First-principles data

- Cd₂SeTe (P4̄m2): DFT (PBEsol) shear modulus (Hill average) 14.53 GPa, Young's modulus (Hill average) 39.46 GPa, energy relative to the R3m structure -3.31 meV/atom
- Ga₄N₃P (P4̄3m): r2SCAN meta-GGA shear modulus (Hill average) 89.02 GPa, Young's modulus (Hill average) 223.7 GPa, elastic constant C11 229.8 GPa, elastic constant C12 114.7 GPa, elastic constant C44 119.3 GPa, Poisson's ratio (Hill average) 0.257
- Mg₃ZnSe₄ (Pm3̄m): PET-OMat-S (machine-learned potential) shear modulus (Hill average) 38.95 GPa, Young's modulus (Hill average) 95.53 GPa, elastic constant C11 109.9 GPa, elastic constant C12 32.34 GPa, elastic constant C44 39.07 GPa, Poisson's ratio (Hill average) 0.226
- WC-type VN: WC shear modulus (Hill average) 273.4 GPa, Young's modulus (Hill average) 654.5 GPa, elastic constant C11 659.4 GPa, elastic constant C12 207.2 GPa, elastic constant C13 146.0 GPa, elastic constant C33 943.7 GPa [experiment: VN (NaCl type, Fm-3m): shear modulus = 142 GPa; VN (cubic, Fm-3m): Young's modulus = 380 GPa (298 K)]
- BaHgF4 (R-3m): DFT (PBEsol) shear modulus (Hill average) 8.02 GPa, Young's modulus (Hill average) 23.25 GPa, elastic constant C11 82.29 GPa, elastic constant C12 77.99 GPa, elastic constant C13 65.91 GPa
- Mn₂Ir₂SnSi (Pmn2₁): PET-OMat-S (machine-learned potential) shear modulus (Hill average) 37.17 GPa, Young's modulus (Hill average) 99.90 GPa
- Sc₂InAl₃Cu₃O₁₂ (Cm): SevenNet-0 (machine-learned potential) shear modulus (Hill average) 36.05 GPa, Young's modulus (Hill average) 100.6 GPa, Poisson's ratio (Hill average) 0.396, longitudinal speed of sound in a polycrystal 6.655 km/s, transverse speed of sound in a polycrystal 2.765 km/s, elastic Debye temperature 416.2 K
- TaMoN2 (P-6m2): PET-OMat-S (machine-learned potential) shear modulus (Hill average) 183.4 GPa, Young's modulus (Hill average) 469.0 GPa, elastic constant C11 600.9 GPa, elastic constant C12 211.8 GPa, elastic constant C13 221.8 GPa, elastic constant C33 673.2 GPa
- SnHfO4 (Cmmm): DFT (PBEsol) shear modulus (Hill average) 97.05 GPa, Young's modulus (Hill average) 252.1 GPa, Poisson's ratio (Hill average) 0.299, longitudinal speed of sound in a polycrystal 6.452 km/s, transverse speed of sound in a polycrystal 3.457 km/s
- 3C-Ag: GFN1-xTB (tight binding) shear modulus (Hill average) 22.04 GPa, Young's modulus (Hill average) 62.07 GPa, elastic constant C11 131.3 GPa, elastic constant C12 103.7 GPa, elastic constant C44 30.15 GPa [experiment: shear modulus = 28 GPa (fcc), Young's modulus = 76 GPa (fcc), C11 = 124 GPa (single crystal, 300 K), C12 = 92 GPa (fcc), C44 = 43.7 GPa (single crystal)]
- SrCeH₆ (R3̄m): MACE-MPA-0 (machine-learned potential) shear modulus (Hill average) 50.24 GPa, Young's modulus (Hill average) 116.9 GPa, elastic constant C11 144.2 GPa, elastic constant C12 26.19 GPa, elastic constant C13 7.87 GPa, elastic constant C33 148.8 GPa
- B1 InN, on the lattice of ScN: DFT (PBEsol) shear modulus (Hill average) 146.8 GPa, Young's modulus (Hill average) 379.5 GPa, elastic constant C11 517.2 GPa, elastic constant C12 198.5 GPa, elastic constant C44 139.0 GPa